We ran HSE06 on Br2 F2 Hf1 (space group P4/mmm, tetragonal) and found that its calculated E_gap is 3.8 eV.
When lithium manganese(III,IV) oxide (space group Pm, monoclinic) is calculated with r2SCAN+U, the calculated E_gap is 0.6 eV. Experimentally, LiMn2O4 (Fd-3m) has a band gap of 1.2 eV.
We ran HSE06 on nickel monoxide (space group P6_3/mmc, hexagonal) and found that its calculated E_gap is 4.4 eV. Experiment gives NiO (rock salt, Fm-3m) a band gap of 3.7 eV.
When cubic perovskite silver metaniobate is calculated with r2SCAN+rVV10, the calculated E_gap is 1.8 eV. When AgNbO3 (phase not stated) is measured, the band gap is 2.86 eV.
We ran r2SCAN+rVV10 on Se2 Te1 (space group C2, monoclinic) and found that its calculated E_gap is 0.8 eV.
We ran r2SCAN+U on As1 Fe1 Ni1 O5 (space group P-1, triclinic) and found that its calculated E_gap is 2.2 eV.
We ran HSE06 on Tl2ZnSiTe4 (space group I-42m) and found that its calculated E_gap is 1.0 eV.
We ran HSE06 on Bi2 S6 Sr5 Te2 (space group P-3m1, trigonal) and found that its calculated E_gap is 1.6 eV.
When beta-pearl ash (space group C2/c, monoclinic) is calculated with r2SCAN0, the calculated E_gap is 6.9 eV.
We ran GW (G₀W₀@r2SCAN) on Ba2 Rh1 Se6 Ta1 (space group P-3m1, trigonal) (start: r²SCAN) and found that its calculated E_gap is 1.2 eV.
When Fe3CuBe2Si2 (space group P-4m2) is calculated with r2SCAN, the calculated E_gap is 0.0 eV.
When HfV2N3 (space group P2/c) is calculated with r2SCAN, the calculated E_gap is 0.1 eV.
When Au2 Bi1 In1 O4 (space group C2/c, monoclinic) is calculated with r2SCAN+rVV10, the calculated E_gap is 1.7 eV.
We ran r2SCAN on La1 O6 Rb1 Ru2 (space group R32, rhombohedral) and found that its calculated E_gap is 0.0 eV.
When Al2 F2 O8 Si3 (space group P1, triclinic) is calculated with DD-r2SCANH, the calculated E_gap is 10.5 eV.
When Sr4Ta2O9 (space group P321) is calculated with HSE06, the calculated E_gap is 5.4 eV. In the lab, Sr4Ta2O9 (cubic) shows a band gap of 4.81 eV (powder).